Calculated properties

GW (G0W0 from PBE) predicts that rock salt sodium bromide has a computed E_gap of 6.56 eV. Experiment gives it an optical gap of 6.7 eV (lowest absorption peak). MACE-MPA-0 (machine-learned potential) gives PbNi₂O₃ in Cmmm (remark: doubtful: it relaxed to a cell whose proportions differ from the given one's by over 8%) an isotropic shear modulus μ (Hill approximation) of 53.10 GPa, a modulus of elasticity (Hill average) of 136.1 GPa, a Poisson's ratio νH in the Hill approximation of 0.281, a polycrystalline P-wave velocity of 4.983 km/s, a transverse elastic wave velocity in the polycrystal of 2.749 km/s and a Debye temperature derived from elastic moduli of 372.6 K. DFT-PBE predicts that HfTi₂VSe₈ in P2/m has a net magnetic moment μ of 0.09 μ_B/atom. SevenNet-l3i5 (machine-learned potential) predicts that NbW2Al in Fm-3m has a lowest zone-center optical phonon frequency (negative if imaginary) of 131.6 cm-1. DFT-r2SCAN gives antifluorite rubidium sulfide (at 3 gigapascals) a computed E_gap of 2.63 eV. SevenNet-0 (machine-learned potential) gives Sr₂TiNbO₆ in P4/mmm a lowest zone-center optical phonon frequency (negative if imaginary) of 77.76 cm-1. mBJ gives InScAl₂O₆ in I-42m an electron band mass of 0.78 m0. GFN1-xTB (tight binding) predicts that wurtzite gallium phosphide (+2.4% strain along the [11-20] axis, no transverse cell relaxation) has a strain energy Es of 4.783 meV/atom and a uniaxial stress (tension positive) of 2.787 GPa.